Formula, Symmetry, Functional, Result, expt.
Y5Pb3, P63/mcm, HSE06 hybrid DFT, lattice constant a 9.019 Å, -
orthorhombic PtGe, -, DFT (PBE), lattice constant a 5.829 Å; lattice constant b 3.751 Å; lattice constant c 6.175 Å, "a = 5.75, b = 3.72, c = 6.11 Å (powder, X-ray diffraction, on the paper's own axes)"
NiNb2O6, Pbcn, vdW-DF2, lattice constant a 14.312 Å; lattice constant b 5.862 Å; lattice constant c 5.153 Å, "a = 14.022, b = 5.675, c = 5.015 Å (diffraction, on the paper's own axes)"
rhombohedral BiFeO3, R3c, r2SCANh, lattice constant a 5.568 Å; lattice constant c 13.874 Å, "a = 5.58, c = 13.9 Å (rhombohedral R3c perovskite, 298 K, hexagonal axes)"